DFT results

Task: estimate the WC result for W₂B (I4/mcm) (ε_biaxial = -2%, strain plane (001)).
Answer: density of states within about 0.4 eV of the Fermi energy 0.544 states/eV per atom

Q: What does GGA-PBE give for an Al_{Sc} (q = 0) center in Sc₂AlN₃ (P3̄m1) (supercell of 24 atoms)?
A: The calculated largest spacing between adjacent energy levels near the Fermi level is 0.643 eV and the calculated energy of the lowest unoccupied state relative to the highest occupied state is 0.643 eV.

Q: What does GGA-PBEsol give for the WMo₅ (100) surface (C2/m) (7.7-Å-thick slab)?
A: The surface energy is 3.4 J/m2.

Task: estimate the r²SCAN result for the (110) surface of rutile SnO2 (P42/mnm) (10.1 Å film).
Answer: average nearest-neighbor distance ⟨dNN⟩ 2.023 Å, distance between the top and bottom atomic planes of the slab 9.387 Å and closest atom–atom distance 1.987 Å

Task: estimate the GGA-PBE result for Ga substituting for Pb in PbSiGe2 (P-4m2) (25% Ga).
Answer: density of states within about 0.4 eV of the Fermi energy 0.215 states/eV per atom

Task: estimate the MACE-MPA-0 (machine-learned potential) result for the (11-20) surface of In2AsSb (P3m1) (4.5 Å film).
Answer: surface energy 0.3 J/m2

Q: What does rev-vdW-DF2 give for a free-standing 2D crystal of AsN (Cmc2₁) (layer count 2)?
A: The EA is 3.6 eV.

Q: What does PET-OMat-S (machine-learned potential) give for WMoSi4 (Pmmn)?
A: The lowest zone-centre optic mode frequency (negative when imaginary) is 131.1 cm^-1.

Task: estimate the GGA-PBEsol result for the (0001) surface of h-MgO (P63/mmc) (12.7 Å film) (remark: doubtful: it includes the strain energy of another functional's geometry).
Answer: surface energy 0.9 J/m2
In experiments on MgO (Fm-3m), the surface energy is 1.2 J/m² (298 K).

Task: estimate the GGA-PBE result for Ge₂Sc₃BiSe₄Te₄ (Pmm2).
Answer: volume 28 A^3/atom

Task: estimate the GGA-PBEsol result for the In₃P₂As (100) surface (I4̄m2) (4.2-Å-thick slab).
Answer: surface energy 0.5 J/m2

Task: estimate the PBE+D3 result for a V_{Ga} (q = 0) center in ordered In₀.₇₅Ga₀.₂₅Se (P3m1) (32-atom supercell, elemental reference states) (remark: doubtful: it includes the strain energy of another functional's geometry).
Answer: formation energy 2.1 eV

Q: What does GGA-PBE give for the (10-10) surface of hcp Co (P63/mmc) (13.0 Å film)?
A: The work function Φ is 4.7 eV.
Measurements on Co (P63/mmc) find a work function of 4.97 eV (photoelectric).

Task: estimate the GGA-PBEsol result for PdPtTe₂ (R3m).
Answer: unit-cell edge length a 3.989 Å, c lattice constant 19.45 Å, crystal density 10.35 g/cc, average nearest-neighbor distance ⟨dNN⟩ 2.615 Å and closest atom–atom distance 2.614 Å

Q: What does GGA-PBEsol give for the Nb₂AlC MAX phase (101̄0) surface (8.0-Å-thick slab)?
A: The calculated electronic band gap is 0.0 eV.
Experiment gives bulk Nb2AlC (P63/mmc) a band gap of 0 eV (a metal, no gap).

Q: What does r2SCAN+D3(BJ) give for AuAg₂ (Cm)?
A: The density of states within about 0.4 eV of the Fermi energy is 0.245 states/eV per atom.

Task: estimate the LDA (VWN) result for a sheet of HfNbSe4 (P2/m) (1 layer) (remark: doubtful).
Answer: density of states within about 0.2 eV of the Fermi energy 0.468 states/eV per atom

Task: estimate the GGA-PBEsol result for the (110) surface of chalcopyrite AgGaSe2 (I-42d) (6.3 Å film).
Answer: IP 5.8 eV

Q: What does r2SCAN+D4 give for a free-standing 2D crystal of ordered InSe₀.₇₅S₀.₂₅ (Pmn2₁) (layer count 2) (remark: doubtful)?
A: The EA is 4.5 eV.

Task: estimate the GGA-PBE result for the ordered Sn₀.₂₅Si₀.₂₅Ge₀.₅ (112̄0) surface (R3m) (8.3 Å thick hydrogen-passivated film).
Answer: surface energy γ relative to the bulk crystal and gas-phase H₂ 0.236 J/m2

Q: What does r²SCAN give for a V_{Li} (q = 0) center in LiPd₂Sb (Fm3̄m) (supercell of 32 atoms)?
A: The density of states within about 0.4 eV of the Fermi energy is 0.425 states/eV per atom.

Task: estimate the GGA-PBEsol result for a (010) surface slab of CoPtSi₂ (thickness t ≈ 12 Å (ordered-cell indices), Pd substitution at the outermost Pt sites).
Answer: density of states within about 0.2 eV of the Fermi energy 0.294 states/eV per atom

Task: estimate the HSE06@PBE result for the Ba₂CdAs₂ (100) surface (Cmc2₁) (9.1-Å-thick slab).
Answer: EA 2.7 eV

Task: estimate the GGA-PBE result for MnZrO3 (R3c).
Answer: unit-cell edge length a 5.402 Å and c lattice constant 14.58 Å